Calculated properties

| Crystal | Space group | Case | experiment | Method | Remark | Result |
|---|---|---|---|---|---|---|
| Mg2ZnCu2O5 | Imm2, orthorhombic | - | - | PBEsol+U | - | density of states within about 0.2 eV of the Fermi level 0.248 states/eV per atom; spin polarisation near the Fermi level -84.18 %; largest spin moment on one atom 0.495 μB |
| Ta2BeCo3 | R-3m, rhombohedral | - | - | LDA | doubtful: it includes the strain energy of another functional's geometry | formation energy -0.34 eV per atom |
| manganese distannide (MnSn2) | I4/mcm, tetragonal | - | volume 19.94 Å³/atom (157 K, diffraction) | PBEsol | - | volume 18.7 Å³ per atom |
| RhNi3Zn4 | P4/mmm | - | - | PBEsol | - | bulk modulus 180 GPa |
| Sr2AuP | Fm-3m, cubic | - | - | PBEsol | - | lowest optical phonon at the zone centre (negative if imaginary) 74.07 cm⁻¹; birefringence (extraordinary less ordinary index) 0.000 |
| Sc2ZrGaC | P4/mmm, tetragonal | - | - | HSE06 | - | volume 17.8 Å³ per atom |
| Zr3Te2 | I4/mmm, tetragonal | - | - | HSE06+D3(BJ) | - | calculated band gap 0.00 eV |
| cuprous chromite (CuCrO2) | Cmcm, orthorhombic | uniaxial strain ∥ [100]: -1.5% | unstrained CuCrO2 (R-3m): band gap 3.2 eV | HSE06 | - | calculated band gap 3.25 eV |
| Ta5W3 | Cmmm, orthorhombic | - | - | HSEsol | - | density of states within about 0.2 eV of the Fermi level 0.795 states/eV per atom |
| Ni4CdSb | C2/m, monoclinic | - | - | LDA | doubtful | density of states within about 0.2 eV of the Fermi level 0.723 states/eV per atom |
| Fe3Al2Si | P-3m1, trigonal | - | - | r2SCAN | - | formation energy -0.20 eV per atom |
| Na2CdSnSTe3 | Cm | on the lattice of Na2ZnSnSTe3 | - | PBEsol | - | lowest optical phonon at the zone centre (negative if imaginary) 26.77 cm⁻¹ |
| BaPdSnSi2 | I4mm, tetragonal | strained +4.5% in shear between [001] and [110] | - | WC+SOC | - | calculated band gap 0.00 eV |
| Ba3Sc4O9 | R-3, rhombohedral | - | - | r2SCAN | - | hole mass (harmonic mean over directions) 1.248 m_e |
| BaCa2P2 | P-3m1, trigonal | uniaxial strain ∥ [11-20]: +3% | - | PBEsol | - | lowest optical phonon at the zone centre (negative if imaginary) 76.90 cm⁻¹; mean electronic relative permittivity 7.077; long-wavelength refractive index (mean over directions) 2.660 |
| HfTeSe | C2/m, monoclinic | - | - | LDA | - | density of states within about 0.2 eV of the Fermi level 0.128 states/eV per atom |
| CdZn2In2O6 | R3m, rhombohedral | pressurized to 10 GPa | - | LDA+U | - | calculated band gap 0.83 eV |
| Rb2NaZnF6 | Fm-3m, cubic | - | - | PBEsol | - | longitudinal speed of sound in a polycrystal 4.155 km/s; transverse speed of sound in a polycrystal 2.268 km/s; elastic Debye temperature 305.4 K |
| GaAl2P2As | P3m1, trigonal | under biaxial strain of +2.25% in the (0001) plane | - | PBEsol | - | calculated band gap 1.14 eV |
| Pt2Cu3Al3 | P-62m, hexagonal | in the unit cell of Ni2Cu3Al3 | - | HSE06 | - | calculated band gap 0.00 eV |
| Ta3W2Mo | P3m1, trigonal | - | - | PET-MAD-S 1.6 (machine-learned potential) | without LO-TO splitting | highest zone-center phonon 197 cm⁻¹ |
| Hf3Se4Te2 | P-3m1, trigonal | - | - | rVV10 | - | elastic constant C33 41.62 GPa; elastic constant C44 11.18 GPa; Poisson's ratio (Hill average) 0.239 |
| KLiO | Cmce, orthorhombic | strained +2.25% in shear between [100] and [010] | - | r2SCAN | - | static dielectric constant 9.2 |
| monoclinic GaTe | C2/m | +1.5% uniaxial strain along [010] | unstrained GaTe (layered, C2/m): band gap 1.8 eV (0 K) | r2SCAN+D3(BJ) | - | calculated band gap 1.18 eV |
| Ni2GaSi | P63/mmc, hexagonal | - | - | HSE06 | - | calculated band gap 0.00 eV |
| V2Os | P-3m1, trigonal | - | - | SevenNet-l3i5 (machine-learned potential) | - | volume 13.8 Å³ per atom |
| Ca2ScO3Cl | P4/nmm, tetragonal | - | - | PBEsol | without LO-TO splitting | highest zone-center phonon 695 cm⁻¹ |
| Y6MoO12 | R-3, rhombohedral | uniaxial strain ∥ [11-20]: -1.5% | - | r2SCAN | - | static dielectric constant 26.4 |
| ScSbCr2O6 | R3, rhombohedral | - | - | PBEsol | not the ground state | magnetic moment 0.60 μB per atom |
| TaCr2 | Fd-3m | -2% uniaxial strain along [111] | - | PBEsol | without LO-TO splitting | highest zone-center phonon 426 cm⁻¹ |
| HfAg5 | P-62m, hexagonal | - | - | HSE06 | - | calculated band gap 0.00 eV |
| CsAlSbH | R3m, rhombohedral | in the unit cell of RbAlSbH | - | PBEsol | without LO-TO splitting | highest zone-center phonon 1617 cm⁻¹ |